According to r2SCAN+rVV10, PbBr2Cl2 in #12 (remark: without LO-TO splitting) has a highest Γ-point phonon frequency of 260 1/cm.
At the r²SCAN level, Ra2YSbO6 in #225 (remark: without LO-TO splitting) shows a highest Γ-point phonon frequency of 722 1/cm.
According to r2SCAN+rVV10, AgInSn2S4 in C2/m (remark: without LO-TO splitting) has a highest Γ-point phonon frequency of 289 1/cm.
According to r²SCAN, KNbB2O6 in #9 (remark: without LO-TO splitting) has a highest Γ-point phonon frequency of 1423 1/cm.
According to r²SCAN, CsZnInF6 in Imma (remark: without LO-TO splitting) has a highest Γ-point phonon frequency of 539 1/cm.
According to r²SCAN, sodium hexafluoroarsenate (NaAsF6) in #146 (remark: without LO-TO splitting) has a highest Γ-point phonon frequency of 684 1/cm.
According to r2SCAN+rVV10, sodium hydrosulfide (NaSH) in #186 (remark: without LO-TO splitting) has a highest Γ-point phonon frequency of 2680 1/cm.
According to r²SCAN, LiTiPtIn in #216 (remark: without LO-TO splitting) has a highest Γ-point phonon frequency of 387 1/cm.
According to r²SCAN, LiBe2GaS4 in #82 (remark: without LO-TO splitting) has a highest Γ-point phonon frequency of 558 1/cm.
At the r²SCAN level, CdZn(SCN)4 in I-4 (remark: without LO-TO splitting) shows a highest Γ-point phonon frequency of 2225 1/cm.
At the r2SCAN+rVV10 level, barium hafnium sulfide (BaHfS3) in #140 (remark: without LO-TO splitting) shows a highest Γ-point phonon frequency of 447 1/cm.
At the r²SCAN level, lanthanum oxyiodide (LaOI) in #129 (remark: without LO-TO splitting) shows a highest Γ-point phonon frequency of 464 1/cm.
At the GGA-PBEsol level, RaSrHf2O6 in #63 (remark: without LO-TO splitting) shows a highest Γ-point phonon frequency of 800 1/cm.
According to r2SCAN+rVV10, Sn2GeBr6 in #12 (remark: without LO-TO splitting) has a highest Γ-point phonon frequency of 168 1/cm.
According to HSE, delafossite CuInO2 in R-3m (remark: without LO-TO splitting) has a highest Γ-point phonon frequency of 675 1/cm. Experimentally, CuInO2 (R-3m) has a highest zone-centre phonon of 678 cm⁻¹ (3-layer polytype, powder, Raman).
At the r2SCAN+rVV10 level, LiAl(CN2)2 in #10 (remark: without LO-TO splitting) shows a highest Γ-point phonon frequency of 2170 1/cm.